First-principles data

Experiment gives AlP (zincblende, F-43m) a band gap of 2.42 eV (300 K, indirect). When 2H-aluminum monophosphide is calculated with PBE0, the computed band-gap energy is 3.45 eV. In experiments on Si (cubic, Fd-3m) at ambient pressure, the band gap is 1.12 eV (298 K). When Si (R-3m) (at 10 GPa) is calculated with DFT-LDA, the computed band-gap energy is 0.00 eV. In experiments on unstrained SrS (Fm-3m), the band gap is 4.1 eV. When strontium monosulfide (Fm-3m, cubic) (at the lattice parameters of SrSe) is calculated with GW (G0W0 from PBEsol), the computed band-gap energy is 4.18 eV. We ran WC on ordered InTe0.5S0.5 (Fmmm, orthorhombic) (+1% (001) biaxial strain) and found that its computed band-gap energy is 0.00 eV. Measurements on unstrained As2Se3 (amorphous) find an optical gap of 1.8 eV (bulk glass). When As2Se3 (C2/m) (+1% uniaxial strain along [001]) is calculated with DFT-LDA (remark: doubtful: the k-points may have missed a band edge, or a crossing of bands), the computed band-gap energy is 0.45 eV. Measurements on unstrained LaScO3 (Pnma) find a band gap of 6.0 eV (onset of optical conductivity). When orthorhombic lanthanum scandium oxide (-1% (001) biaxial strain) is calculated with HSEsol, the computed band-gap energy is 5.80 eV. We ran vdW-DF on In3Ag5Sb4 (Pmm2, orthorhombic) (+5.4% shear deformation between [001] and [010]) and found that its computed band-gap energy is 0.00 eV. We ran DFT (PBEsol) on FeTaO4 (Cmmm) (remark: not the ground state) and found that its computed band-gap energy is 0.00 eV. We ran GW (G0W0 from PBE) on disodium peroxide (Immm, orthorhombic) (under biaxial strain of -3.6% in the (010) plane, other dimensions fixed) and found that its computed band-gap energy is 5.16 eV. When ordered Ga0.75Al0.125In0.125P (Pm, monoclinic) (+1.6% [010] uniaxial strain) is calculated with HSE06@PBE, the computed band-gap energy is 2.03 eV. When PbSnGe2 (Pmn2_1, orthorhombic) (-3% (001) biaxial strain) is calculated with DFT (PBE), the computed band-gap energy is 0.00 eV. Experiment gives unstrained TiO2 (phase not stated) a band gap of 3.2 eV. When titanium(IV) oxide (R32, rhombohedral) (at the lattice parameters of SnO2) is calculated with GLLB-SC, the computed band-gap energy is 5.44 eV.